Simulation summary

CaMgTl2BrCl5 in P1, under 4 GPa / HSE / computed band gap: 4.41 eV
Cd2HgSSe2 in Cmc21 / PET-MAD-S 1.6 (machine-learned potential) / volume: 27.9 Å³/atom
Pb3Hg2Se5 in R3m / HSE / computed band gap: 1.01 eV
LuCuGe in P63/mmc / GGA-PBEsol / lowest optical phonon at the zone centre (negative if imaginary): -95.44 cm⁻¹
tetrataenite (NiFe), +0.5% biaxial strain parallel to (110) / r²SCAN / magnetic moment: 1.77 μB/atom [experiment: unstrained NiFe (alloy, Fm-3m): saturation moment per atom = 1.64 μB (magnetic induction)]
CaSiF6 in Fm-3m / HSE / computed smallest direct gap: 9.658 eV / shear modulus (Hill average): 28.86 GPa / Young's modulus (Hill average): 75.77 GPa / elastic constant C11: 171.8 GPa / elastic constant C12: 15.29 GPa / elastic constant C44: 12.54 GPa
HfTaNb4N6 in P-6m2 / GGA-PBEsol / resistivity at 300 K: 25.3 μΩ cm
MgCN2 in R-3m, -1% biaxial strain in the (11-20) plane / r²SCAN / volume: 10.7 Å³/atom